Simulation summary

crystal  symmetry  system  measured  method  remark  result
Cu2PbGeS4  I-4  under -1.2% of biaxial strain in the (001) plane (on the ordered crystal's own axes)  unstrained Cu2PbGeS4 (trigonal): band gap = 1.55 eV  PBEsol  -  calculated widest gap near the Fermi level 0.466 eV; calculated gap between filled and empty levels 0.466 eV
TiGeSi  Fdd2, no. 43  (100) surface, 4.9 Å film  -  r2SCAN  -  density of states within about 0.4 eV of the Fermi level 0.474 states/eV per atom
BiCuSeO  P4/nmm, no. 129  neutral V_Cu, 32-atom cell, from the pure elements  -  WC  doubtful: it includes the strain energy of another functional's geometry  formation energy 0.3 eV
TaWO4  Cmmm, no. 65  -  -  LAK  -  density of states within about 0.4 eV of the Fermi level 0.393 states/eV per atom
ordered Si0.5Sn0.5  Pmma, no. 51  (100) surface, 4.1 Å film, hydrogen-capped  -  LDA  -  electron affinity 3.3 eV
2H-PbI2  -  Sb_Pb, under -0.75% of biaxial strain in the (0001) plane, 1 in 9  -  MACE-MPA-0+D3(BJ) (machine-learned potential)  -  substitution energy 1.4 eV
ScSbSeTe2  R3m, no. 160  -  -  PET-OMAD-S+D3(BJ) (machine-learned potential)  without LO-TO splitting  highest zone-center phonon 261 cm⁻¹
cubic K2SiF6  Fm-3m, no. 225  (110) surface, 8.6 Å film  bulk K2SiF6 (Fm-3m): optical gap = 9.6 eV (powder, 7.3 K, exciton peak in synchrotron VUV luminescence excitation spectrum)  LDA  -  calculated smallest direct gap 6.523 eV
SnGeCSi2  Cm, no. 8  -  -  MACE-MPA-0 (machine-learned potential)  doubtful: the cell and its end members may not have kept one structure  energy of mixing from SnGe2Si2 and SnC2Si2 in the Cm structure 50.76 meV/atom
CdZnCl4  C2/m  -  -  PBE+D3(BJ)  -  electron effective mass 0.38 electron masses
SnO  Pmn21, no. 31  free-standing 2D crystal, 3 layers  -  PBE+D3(BJ)  -  cleavage energy 0.4 J/m²
ordered Hf0.5Zr0.5O2  Pmmn, no. 59  (100) surface, 3.6 Å film  -  GLLB-SC  -  calculated band gap 6.6 eV
B20 NiSi  P213  (001) surface, 8.9 Å film  -  PW91  doubtful: the average over energy may be far from the value at the Fermi level itself, and can even change the other way  density of states within about 0.2 eV of the Fermi level 0.372 states/eV per atom
GeSi11  Pmm2, no. 25  neutral H_i, 24-atom cell  -  LDA  doubtful  net spin moment of the cell 0.304 μB; largest spin moment on one atom 0.007 μB
Ga2Al2GeO8  C2/m, no. 12  neutral V_O (next to 1 Al and 2 Ga), 39-atom cell, from the pure elements  -  LDA  doubtful: it includes the strain energy of another functional's geometry  formation energy 4.6 eV
SnO2  P3221  (0001) surface, 10.6 Å film  -  PBE  -  surface energy 0.5 J/m²
ordered Sn0.25Si0.25Ge0.5O2  P-1, no. 2  -  -  PBEsol  doubtful: it includes the strain energy of another functional's geometry  energy of mixing from SnGe3O8 and SnSi3O8 in the C2/m structure 9.427 meV/atom
low quartz (SiO2)  -  (0001) surface, 10.9 Å film  SiO2 (amorphous): electron affinity = 0.9 eV (298 K)  PBEsol  -  electron affinity 4.6 eV
AgAl  P-6m2  (11-20) surface, 8.9 Å film  -  r2SCAN  doubtful  density of states within about 0.2 eV of the Fermi level 0.412 states/eV per atom
PbHgSSe  P3m1  -  -  r2SCAN  -  calculated band gap 0.7 eV
Bi5SbSeTe8  -  sheet  -  PBEsol  -  ionization energy 5.3 eV
Li4PH  I41/a, no. 88  (001) surface, 15.1 Å film  -  r2SCAN  -  electron affinity 1.8 eV
Sr2HfZrN4  C2/m  -  -  PBEsol  -  bulk modulus 166 GPa
ordered In0.6Al0.4As  R3m, no. 160  neutral V_Al (site 2 of 2), 40-atom cell  -  r2SCAN  -  mean outward shift of the defect site's first shell of neighbours -0.552 Å; largest shift of a host atom 2.185 Å
InAl2P3  P3m1, no. 156  (11-20) surface, 4.0 Å film  -  PBE  -  electron affinity 3.7 eV
HfSiC2  P3m1, no. 156  Ga_Si (site 1 of 2), 12.5% Ga  -  PBE  -  lattice constant a 3.342 Å; lattice constant c 11.09 Å; mean distance from the doped site to its 4 nearest neighbours 2.109 Å; change in volume per atom 1.091 %
In4GaAs5  Imm2  -  -  rSCAN  doubtful: it includes the strain energy of another functional's geometry  formation energy -0.4 eV per atom
ordered Sc0.5In0.5N  P4/mmm, no. 123  (110) surface, 6.8 Å film  -  PET-MAD-S 1.6 (machine-learned potential)  -  surface energy 1.1 J/m²
Ta3Si2Ge4  C2  -  -  PBE  doubtful: it includes the strain energy of another functional's geometry  formation energy -0.3 eV per atom
ordered InSe0.5S0.5  R3m, no. 160  free-standing 2D crystal, 3 layers  -  r²SCAN+D3(BJ)  doubtful  ionization energy 6.1 eV
CoCu  P-6m2, no. 187  (11-20) surface, 6.1 Å film  -  PBEsol  -  density of states within about 0.2 eV of the Fermi level 1.116 states/eV per atom; spin polarisation near the Fermi level -73.31 %; largest spin moment on one atom 1.863 μB
zinc-blende CdSe  F-43m, no. 216  neutral H_i, 32-atom cell  undoped CdSe (zincblende, F-43m): band gap = 1.7 eV (300 K)  PBE+D3  -  calculated widest gap near the Fermi level 0.604 eV; calculated gap between filled and empty levels 0.000 eV